Computed values

ecandrewsite (TiZnO3), substitutional Si impurity at the O site, sublattice concentration 1/24 by HSE06 (remark: doubtful: the cells may differ in a second way, such as a distortion that only some of them made, so their differences needn't come from the stated change) → calculated widest gap near the Fermi level 2.298 eV, calculated gap between filled and empty levels 1.832 eV; vs experiment: undoped TiZnO3 (R-3): band gap 3.1 eV
Sr2GeSe4 (Ama2) by OFR2 → calculated widest gap near the Fermi level 1.990 eV, calculated gap between filled and empty levels 1.990 eV; vs experiment: band gap 2.0 eV (optical)
stannite SnZnCu2S4 by HSE06 → calculated widest gap near the Fermi level 1.164 eV, calculated gap between filled and empty levels 1.164 eV
TiInTlF6 (Cm, #8), substitutional Cl impurity at the F site (site 3 of 4), sublattice concentration 1/24 by r²SCAN0 (remark: doubtful: the cell isn't fully relaxed) → calculated widest gap near the Fermi level 4.335 eV, calculated gap between filled and empty levels 4.335 eV
BaPbHf2O6 (Imm2) by HSE06 → calculated widest gap near the Fermi level 4.846 eV, calculated gap between filled and empty levels 4.846 eV
Ag3NO3Se (R3c), P substituting for N, 1 in 4 by M06 → calculated widest gap near the Fermi level 2.527 eV, calculated gap between filled and empty levels 2.527 eV
AlGa4N5 (Imm2, #44), substitutional B impurity at the Ga site (site 2 of 2), 5% B substitution by HISS (remark: doubtful: the cell isn't fully relaxed) → calculated widest gap near the Fermi level 4.590 eV, calculated gap between filled and empty levels 4.590 eV; vs experiment: Al0.2Ga0.8N (alloy, wurtzite, P63mc): band gap 3.88 eV (film, 295 K, optical transmission)
RuBaO4F (C2/m, #12), substitutional Os impurity at the Ru site, sublattice concentration 1/4 by LC-ωPBE (remark: doubtful) → calculated widest gap near the Fermi level 6.546 eV, calculated gap between filled and empty levels 6.546 eV
VLaO4 (P21/c, #14) by DD-r²SCANH → calculated widest gap near the Fermi level 6.254 eV, calculated gap between filled and empty levels 6.254 eV; vs experiment: optical gap 3.4 eV (roughly, from a Tauc plot that assumes an indirect gap, at room temperature, by diffuse reflectance, on a polycrystal)
SnZn2GeN4 (I-4, #82) by HSE06 → calculated widest gap near the Fermi level 2.050 eV, calculated gap between filled and empty levels 2.050 eV
HZn2BO4 (P21, #4), substitutional Cu impurity at the Zn site (site 2 of 2), sublattice concentration 1/8 by LDA (remark: doubtful) → calculated widest gap near the Fermi level 2.023 eV; vs experiment: undoped HZn2BO4 (P21): band gap 5.33 eV (powder, 295 K, diffuse reflectance)
TiSiO4 (F-43m, #216), neutral H interstitial defect, 24-atom supercell by B3LYP → calculated widest gap near the Fermi level 5.868 eV, calculated gap between filled and empty levels 5.868 eV, net spin moment of the cell 1 μB, largest spin moment on one atom 0.927 μB
Bi2O3 (Pbcn, #60) by r²SCAN → calculated widest gap near the Fermi level 2.395 eV, calculated gap between filled and empty levels 2.395 eV; vs experiment: Bi2O3 (phase not stated): band gap 2.8 eV (n-type)
ZrBa6S8 (Fm-3m, #225) by r²SCAN+rVV10 → calculated widest gap near the Fermi level 2.554 eV, calculated gap between filled and empty levels 2.554 eV
Mg4CsAs3 (P4/mmm, #123), neutral Cs self-interstitial, 32-atom supercell by vdW-DF-cx → calculated widest gap near the Fermi level 1.359 eV, calculated gap between filled and empty levels 0.000 eV
rock-salt GaN (Fm-3m), Sc substituting for Ga, 1 in 16 by GW (G0W0 from r²SCAN) → calculated widest gap near the Fermi level 1.605 eV, calculated gap between filled and empty levels 1.605 eV; vs experiment: undoped GaN (2H, P63mc): band gap 3.39 eV (direct)
Zn2SeTe (Cm, #8) by HSE06 → calculated widest gap near the Fermi level 1.918 eV, calculated gap between filled and empty levels 1.918 eV; vs experiment: ZnSe0.5Te0.5 (alloy, F-43m): band gap 2.12 eV
Sc2BiSbTe6 (P1) by LDA → calculated widest gap near the Fermi level 0.621 eV, calculated gap between filled and empty levels 0.621 eV
InGaAl2N4 (Pm) by EV93 → calculated widest gap near the Fermi level 2.007 eV, calculated gap between filled and empty levels 2.007 eV
ilmenite-type ZnSiO3 (R-3), Ag substituting for Zn, 1 in 8 by LDA → calculated widest gap near the Fermi level 2.721 eV, calculated gap between filled and empty levels 0.000 eV
Pb3Mg2S5 (C2/m, #12), substitutional Ga impurity at the Pb site (site 1 of 2), sublattice concentration 1/12 by HSE06 → calculated widest gap near the Fermi level 0.469 eV, calculated gap between filled and empty levels 0.000 eV
ilmenite TiNiO3 (R-3, #148), substitutional Pt impurity at the Ti site, sublattice concentration 1/8 by PBEsol → calculated widest gap near the Fermi level 0.540 eV, calculated gap between filled and empty levels 0.540 eV
Fe3Ti2As2 (R3m, #160), substitutional Y impurity at the Ti site (13-fold site), 12.5% Y substitution by HSE06 → calculated widest gap near the Fermi level 1.419 eV, calculated gap between filled and empty levels 0.000 eV
Mg4STe3 (Pmn21, #31) by M11 → calculated widest gap near the Fermi level 7.715 eV, calculated gap between filled and empty levels 7.715 eV